Computed values

r2SCAN+rVV10 gives MnBi2 [P-3m1] a volume of 27 Å³/atom.
r2SCAN predicts that hexagonal Ti-Co-Bi compound TiCo₅Bi [P6₃mc, No. 186] has a volume of 14 Å³/atom.
r2SCAN+rVV10 gives monoclinic MoAu₃P₂ (molybdenum gold phosphide) [Pm, No. 6] a volume of 16 Å³/atom.
r2SCAN predicts that Cu4Co5Se8 [P4/mmm] has a volume of 18 Å³/atom.
HSE06 predicts that rhombohedral BiFeO₃ (bismuth ferrite) [R3̄, No. 148] has a volume of 17 Å³/atom. In the lab, BiFeO3 (R3c) shows a volume of 12.36 Å³/atom (296 K, diffraction).
r2SCAN+U gives MnVO4 [Cm] a volume of 11 Å³/atom.
r2SCAN+rVV10 gives hexagonal Pt₄CuSb₃ (platinum copper antimonide) [P6/mmm, No. 191] a volume of 20 Å³/atom.
HSEsol gives wurtzite CdTe [P63mc] a volume of 34 Å³/atom. In experiments on CdTe (F-43m), the volume is 34.01 Å³/atom (diffraction).
r2SCAN gives triclinic Pt₂WO₅ (platinum tungsten oxide) [P1, No. 1] a volume of 13 Å³/atom.
r2SCAN gives tetragonal YCoGe (yttrium cobalt germanide) [P4/nmm, No. 129] a volume of 19 Å³/atom.
r2SCAN predicts that Sc2Ir5SiB2 [P4/mbm] has a volume of 13 Å³/atom. In the lab, it shows a volume of 13.06 Å³/atom (diffraction).
r2SCAN gives Be4Mo2CN4 [R3m] a volume of 8 Å³/atom.